DFT results

| crystal | symmetry | case | functional | volume per atom [Å³/atom] | measured |
|---|---|---|---|---|---|
| FeB-type TiSi | - | -1.2% uniaxial strain along [010] | PBE | 14.8 | - |
| SnSe<sub>2</sub> | Pa-3 | - | PBE | 26.0 | SnSe2 (P-3m1): volume = 25.64 Å³/atom (diffraction) |